Crystal & Space group & System & Theory & Remark & Result & expt. \\
\hline
CuCr2S2Te2 & Cm & -2.25% biaxial strain in the (100) plane, other dimensions held & PBEsol & doubtful & mean density of states in a window of roughly ±0.4 eV centred on E$_F$ 0.403 states/eV per atom; spin polarisation near the Fermi level 25.71 %; largest atomic spin magnetic moment 2.398 Bohr magnetons; elastic strain energy -17.79 meV per atom; average in-plane normal stress (+ tensile, − compressive) -1.589 GPa & - \\
monoclinic Ga$_5$InP$_3$As$_3$ & Pm & -1.5% uniaxial strain along [100] & PBEsol & - & distance from gallium to the furthest atom in its first coordination sphere 2.459 Å; mean transverse strain ε$_{trans}$ 0.365 % & - \\
NbTa3Si4 & Pmm2 & - & rev-vdW-DF2 & - & mean density of states in a window of roughly ±0.2 eV centred on E$_F$ 0.342 states/eV per atom & - \\
antifluorite dipotassium hexachloroplatinate & - & - & PBEsol & - & average volume per atom 25.4 A^3/atom & volume 25.14 Å³/atom (100 K, diffraction) \\
cubic GeHfO$_3$ & Pm$\bar{3}$m & - & PBEsol & - & average volume per atom 13.5 A^3/atom & - \\
diamond cubic elemental silicon & Fd$\bar{3}$m & - & HSE06 & - & calculated band-gap energy 1.18 eV & band gap 1.1 eV (bulk) \\
NaPbI3 & Pm-3m & - & PET-OMat-S (machine-learned potential) & - & incompressibility 16 GPa & - \\
hexagonal SnMoS$_4$ & P$\bar{6}$m2 & - & LDA & doubtful: the cell is unstable against strain in DFT & arithmetic mean of the Voigt and Reuss shear moduli 25.07 GPa; Hill Young's modulus E$_H$ 65.94 GPa; elastic stiffness constant C$_{11}$ 187.0 GPa; elastic stiffness constant C$_{12}$ 61.14 GPa; elastic stiffness constant C$_{13}$ 17.13 GPa; elastic stiffness constant C$_{33}$ 63.06 GPa & - \\
WSe2 & P63/mmc & on the lattice of WS2 & rev-vdW-DF2 & without LO-TO splitting & highest-frequency Γ mode without LO–TO splitting 319 cm-1 & unstrained WSe2 (P63/mmc): highest zone-centre phonon 310 cm⁻¹ (resonant Raman scattering) \\
rock-salt boron monophosphide & - & - & GFN1-xTB (tight binding) & - & average volume per atom 10.6 A^3/atom & BP (F-43m): volume 11.77 Å³/atom (diffraction) \\
trigonal Mg$_3$P$_2$ (trimagnesium diphosphide) & P$\bar{3}$m1 & - & PBEsol & - & harmonic average of the effective mass of holes over crystal directions 0.294 m_e; arithmetic mean of the Voigt and Reuss shear moduli 30.03 GPa; Hill Young's modulus E$_H$ 77.85 GPa; elastic stiffness constant C$_{11}$ 117.1 GPa; elastic stiffness constant C$_{12}$ 54.84 GPa & - \\
MgZnSi2As4 & I-4 & -1.2% uniaxial strain along [110] & PW91 & doubtful & average electron effective mass 0.11 m_e & - \\
hexagonal Pt$_3$LaB & P6/mmm & +1.6% biaxial strain in the (0001) plane & LDA+SOC & - & mean density of states in a window of roughly ±0.2 eV centred on E$_F$ 0.504 states/eV per atom & - \\
NiAs-type CrTe & P63/mmc & spins ferromagnetic & PBE & - & mean density of states in a window of roughly ±0.4 eV centred on E$_F$ 0.651 states/eV per atom; spin polarisation near the Fermi level 35.33 %; largest atomic spin magnetic moment 3.154 Bohr magnetons & CrTe (NiAs type, P63/mmc): ordered moment 2.45 μB (for Cr) \\
LuTaO4 & P-4m2 & at 1.5 GPa & GW (G₀W₀@PBE) & doubtful: the step to a band edge, which was taken from another method's bands, may not hold here & calculated minimum direct band gap 2.531 eV & - \\
NiAs-type ScTe & P63/mmc & +2% biaxial strain in the (0001) plane & PBE & - & average volume per atom 26.1 A^3/atom & - \\